Simulation summary

crystal	space group	system	functional	remark	result	experimental value
CaCdBe6S8	P-42m	-	MACE-MPA-0 (machine-learned potential)	-	minimum optical phonon frequency ω_min at the Γ point (imaginary modes negative) 71.28 1/cm	-
SnTi2O6	C2	+1.5% biaxial strain parallel to (001)	PBEsol	-	average volume per atom 19.4 Å3/atom	-
Ti4VCN4	Immm	+0.8% biaxial strain parallel to (001)	r2SCAN	-	calculated band-gap energy 0.00 eV	-
ZrWO4	Pc	-	SevenNet-l3i5 (machine-learned potential)	-	isotropic shear modulus μ (Hill approximation) 66.89 GPa; E_Hill 181.1 GPa; isotropic Poisson ratio (VRH) 0.353; polycrystalline longitudinal elastic wave velocity vl 6.132 km/s; polycrystalline transverse sound velocity 2.919 km/s; Debye temperature from elastic constants 427.6 K	-
2H-Si0.5Ge0.5	-	-	MACE-MPA-0 (machine-learned potential)	-	average volume per atom 21.9 Å3/atom	-
Fe2CoNiB4	Pm	(100)-plane biaxial strain: -1.5%, cell clamped out of plane	PBEsol	-	electronic DOS in a window of about ±0.2 eV centered on the Fermi energy 0.491 states/eV per atom; spin polarization near the Fermi level -57.88 %; largest atomic spin magnetic moment 0.651 μ_B; strain energy 7.912 meV per atom; direction-averaged in-plane stress σip (positive for tension) -11.49 GPa	-
Cu2In2SnSb	P-4m2	(001)-plane biaxial strain: +4.5%, cell clamped out of plane	PBEsol	-	mean NN distance 2.827 angstrom; min. In–1NN distance 2.847 angstrom; maximum first-shell In–neighbour separation r_max 2.847 angstrom	-
Al3B2As5	R3m	-	PET-OMat-S (machine-learned potential)	-	average volume per atom 19.7 Å3/atom	-
CdHfO3	C2/m	-	PBEsol	-	calculated direct band gap 2.583 eV	-
MnFeAlO4	Pnma	-	PBE+U	-	lattice constant a 10.38 angstrom; cell length b 6.032 angstrom; lattice parameter c 5.017 angstrom	-
ordered SrZr0.5Ti0.5O3	P4/mmm	-	PBEsol	-	lattice constant a 5.664 angstrom; lattice parameter c 4.041 angstrom; density ρ 5.255 g/cc; mean NN distance 2.142 angstrom	-
MnFeTi4O8	F-43m	-1% biaxial strain parallel to (001)	PBEsol	-	electronic DOS in a window of about ±0.4 eV centered on the Fermi energy 0.625 states/eV per atom; spin polarization near the Fermi level -38.71 %; largest atomic spin magnetic moment 4.159 μ_B; strain energy 1.147 meV per atom; direction-averaged in-plane stress σip (positive for tension) -1.585 GPa	-
ordered Cs0.5Rb0.5SnBr3	P4/mmm	-	HSE06@PBE	-	calculated direct band gap 0.950 eV	-
TiPdSi2	Pmc2_1	-1% biaxial strain parallel to (010)	PET-MAD-S 1.6 (machine-learned potential)	-	average volume per atom 14.6 Å3/atom	-
orthorhombic CdP2	-	-	HSE06@PBE	-	calculated direct band gap 2.348 eV	CdP2 (P43212): band gap = 2.02 eV (single crystal, 293 K)
ordered YSc0.5In1.5N3	C2	under uniaxial strain of +2.4% in the [001] direction	GLLB-SC	-	calculated band-gap energy 2.32 eV	-
CaIrO3	Cmcm	-1% biaxial strain in the (001) plane	PBE	-	spin polarization near the Fermi level -23.65 %; largest atomic spin magnetic moment 0.351 μ_B; strain energy 2.607 meV per atom; direction-averaged in-plane stress σip (positive for tension) -3.429 GPa	-
SnSiC2	P-4m2	+1% biaxial strain in the (100) plane	PBEsol	-	strain energy 3.170 meV per atom; direction-averaged in-plane stress σip (positive for tension) 3.997 GPa	-
LiBiTeO6	Imma	-	r2SCAN	-	average volume per atom 15.4 Å3/atom	-
NbZr3O8	I4/mmm	-	MACE-MPA-0 (machine-learned potential)	-	isotropic shear modulus μ (Hill approximation) 89.36 GPa; E_Hill 238.2 GPa; C11 519.3 GPa; C12 96.87 GPa; C13 95.85 GPa; C33 520.8 GPa	-
In2AlAs3	P-3m1	-	r2SCAN	-	electronic DOS in a window of about ±0.2 eV centered on the Fermi energy 0.475 states/eV per atom	-
In4Te	P-42_1c	-	PBE	doubtful: it includes the strain energy of another functional's geometry	ΔHf 0.02 eV/atom	-
MgCdHgTe3	P3m1	-	r2SCAN	-	isotropic shear modulus μ (Hill approximation) 13.87 GPa; E_Hill 37.24 GPa; C11 62.72 GPa; C12 30.60 GPa; C13 26.05 GPa	-
GeSiCSn	R3m	-2.4% biaxial strain parallel to (10-10)	PBE	-	lattice constant a 3.760 angstrom; lattice parameter c 37.19 angstrom; density ρ 5.193 g/cc; mean NN distance 2.150 angstrom; min. Si–1NN distance 1.898 angstrom; maximum first-shell Si–neighbour separation r_max 2.368 angstrom	-